First-principles data

crystal, space group, case, measured, method, result
Sc2Hf3CN4, I4/mmm, -, -, r2SCAN, bulk modulus 249 GPa
Fe2VAl, R3m, -, -, r2SCAN, density 6.95 g/cm³; energy above competing phases 18 meV/atom; cohesive energy 4.64 eV/atom
O5SbV, P212121, -, -, r2SCAN+U, magnetic moment 0.00 μB/atom
O4Sn2Ti, Pbam, -, -, r2SCAN+rVV10, formation energy -2.27 eV/atom
pyrochlore Hf2La2O7, -, -, -, TASK, computed excess of the least direct gap over the band gap in TASK 0.05 eV
BeCl12Hf4Zr2, P-1, -, -, r2SCANh, magnetic moment 0.00 μB/atom
AgCuSnTe3, P21/m, (102) surface, -, r2SCAN+rVV10, surface energy 0.34 J/m2
BaLaMgSbO6, Pc, -, -, PBEsol, binding energy of a hydrogen-like donor 26.05 meV; orbital radius of a hydrogen-like donor 13.6 Å; static permittivity that screens a point charge 20.1
LaYAl2O6, P21/m, -, -, r2SCAN, density 5.93 g/cm³; energy above competing phases 28 meV/atom; cohesive energy 6.83 eV/atom
CaS2Sc2Si, Cmcm, -, -, r2SCAN, bulk modulus 84 GPa
ordered W0.5Mo0.5S2, Pnma, -, "W0.5Mo0.5S2 (alloy, P63/mmc): smallest direct gap = 1.86 eV (300 K, A exciton transition energy, exciton binding not added); W0.5Mo0.5S2 (alloy, P63/mmc): band gap = 1.4 eV (photoluminescence at ambient conditions)", HSE06, computed least direct gap 1.78 eV; computed band gap with spin-orbit coupling 1.46 eV
Cu3O2(O2), P-1, -, -, r2SCAN+U+rVV10, shear modulus 49 GPa; Young's modulus 133 GPa